| crystal | space group | case | measured | method | remark | result |
|---|---|---|---|---|---|---|
| Ta4IrCo(101) slab | P4/mcc, No. 124 | 3.9 Å thick layer | - | DFT (PBEsol) | - | density of states within about 0.2 eV of the Fermi level 1.196 states/eV per atom |
| SrRuNiO6(11-20) slab | P312, No. 149 | 5.0 Å thick layer | - | DFT (r2SCAN) | - | net moment 0.44 μB/atom |
| Ba2RhAgN | P4/mmm, No. 123 | - | - | mBEEF | - | volume 25.6 Å³/atom |
| HfSnS2Te2 | Imma, No. 74 | Sn_Te^{0}, supercell size: 24 atoms, reference: pure elements | - | PET-OMAD-S (machine-learned potential) | - | defect formation energy 0.16 eV |
| MnHgC4N4Se4 | P1 | - | - | DFT (r2SCAN) | - | lattice constant a 4.812 Å; lattice constant b 8.461 Å; lattice constant c 8.461 Å |
| ScFeSi | P4/nmm, No. 129 | Os_Fe, 1 in every 8 substituted | - | HSEsol | - | density of states within about 0.4 eV of the Fermi level 0.451 states/eV per atom |
| AuAsTe | Cm, No. 8 | - | - | PET-OMAD-S (machine-learned potential) | - | energy of formation -0.02 eV/atom |
| Zr3TiTe8 | R-3m, No. 166 | sheet, 2 ML | - | DFT (LDA) | - | work function 5.14 eV |
| zinc-blende beryllium selenide | - | Pt_Be, 1 in every 27 substituted | undoped BeSe (F-43m): band gap 4.2 eV | optB88-vdW | - | calculated widest gap near the Fermi level 1.609 eV; calculated gap between filled and empty levels 0.000 eV |
| Au3Ag6In2 | - | (001) film, film thickness ~10 Å, plane indexed on the ordered lattice, Co replacing the outermost Ag atoms | - | DFT (r2SCAN) | - | net moment 0.34 μB/atom |
| TiGaF5 | C2/c, No. 15 | Cl_F (site 3 of 3), 1 in every 20 substituted | - | hybrid DFT (HSE06) | doubtful: it relaxed to a cell whose proportions differ from the given one's by over 8% | calculated widest gap near the Fermi level 2.917 eV; calculated gap between filled and empty levels 2.917 eV |
| Ba2Pt3Zn6 | P-62m, No. 189 | - | - | DFT (r2SCAN) | - | density of states within about 0.4 eV of the Fermi level 0.381 states/eV per atom |
| YAu(100) slab | Cmcm, No. 63 | 5.5 Å thick layer | - | DFT (r2SCAN) | - | mean distance to the nearest neighbour 2.961 Å; distance between the film's outermost nuclei 3.571 Å; shortest distance between two atoms 2.949 Å |
| LiLuPdGe | F-43m, No. 216 | V_Pd^{0}, supercell size: 32 atoms, reference: pure elements | - | MACE-MPA-0+D3(BJ) (machine-learned potential) | - | defect formation energy 1.93 eV |
| TiRhZn | P-3m1, No. 164 | - | - | hybrid DFT (HSE06) | - | density of states within about 0.2 eV of the Fermi level 0.364 states/eV per atom |
| Zr2CuP | Amm2, No. 38 | Zr_Cu^{0}, supercell size: 28 atoms, reference: pure elements | - | hybrid DFT (HSE06) | doubtful: it includes the strain energy of another functional's geometry | defect formation energy 2.17 eV |
| BaSr(10-10) slab | P-3m1, No. 164 | 11.0 Å thick layer | - | DFT (LDA) | - | work function 2.51 eV |
| WPt2 | Immm | Sb substituting for W, 1 in 9 | - | BEEF-vdW | - | density of states within about 0.4 eV of the Fermi level 0.551 states/eV per atom |
| antiperovskite La3InN | Pm-3m | - | - | DFT (LDA) | - | density of states within about 0.4 eV of the Fermi level 0.575 states/eV per atom |
| Sr3CaCd4P6 | Cm | - | - | PBEsol+D3(BJ) | doubtful: it includes the strain energy of another functional's geometry | energy of formation -0.76 eV/atom |
| BaV3O8 | R-3, No. 148 | N_O (3-fold site), 1 in every 24 substituted | - | DFT (PBEsol) | - | density of states within about 0.4 eV of the Fermi level 0.286 states/eV per atom; spin polarisation near the Fermi level 68.40 %; net spin moment of the cell 2 μB; largest spin moment on one atom 0.683 μB |
| hexagonal perovskite Ba5Nb4O15 | - | Ag_Nb (6-fold site), 1 in every 4 substituted | undoped Ba5Nb4O15 (P-3m1): band gap 3.91 eV (powder, diffuse reflectance onset) | hybrid DFT (HSE06) | - | calculated widest gap near the Fermi level 2.791 eV; calculated gap between filled and empty levels 1.909 eV |
| orthorhombic calcium titanium oxide | - | Ag_Ti, 1 in every 8 substituted | - | hybrid DFT (HSE06) | doubtful: it includes the strain energy of another functional's geometry | substitution energy 12.80 eV |
| Ca4PdAu2Ag | R-3m | neutral Au vacancy, 32-atom cell | - | DFT (LDA) | - | density of states within about 0.4 eV of the Fermi level 0.566 states/eV per atom |
| YSc5S6 | C2/m | (010) surface, 11.0 Å film | - | HISS+SOC | - | work function 2.86 eV |
| TiRh2Al3(110) slab | P4/mmm, No. 123 | 4.2 Å thick layer | - | hybrid DFT (HSE06) | - | density of states within about 0.2 eV of the Fermi level 0.528 states/eV per atom |
| ZnHfO3 | R-3, No. 148 | - | - | DFT (r2SCAN) | - | mean electron mass 0.41 m_e |
| Mg3IrCu2 | P-3m1 | neutral Cu-on-Mg antisite (next to 5 Cu and 3 Ir), 48-atom cell | - | hybrid DFT (HSE06) | - | density of states within about 0.4 eV of the Fermi level 0.255 states/eV per atom |
| Ba4ZnAl | P4/mmm, No. 123 | Ba_i^{0}, periodic cell with 24 atoms | - | r2SCAN+rVV10+SOC | - | density of states within about 0.4 eV of the Fermi level 0.941 states/eV per atom |
| CdAlSbS | R3m, No. 160 | - | - | DFT (PBEsol) | - | shear modulus (Hill average) 23.54 GPa; Young's modulus (Hill average) 61.73 GPa; elastic constant C11 91.44 GPa; elastic constant C12 37.00 GPa; elastic constant C13 33.30 GPa |
| TaWMoCo9 | R3m, No. 160 | Nb_Ta, 1 in every 4 substituted | - | DFT (LDA) | - | density of states within about 0.4 eV of the Fermi level 0.953 states/eV per atom |
| La3Al3Si(010) slab | Imm2, No. 44 | 4.4 Å thick layer | - | DFT (PBEsol) | - | work function 3.18 eV |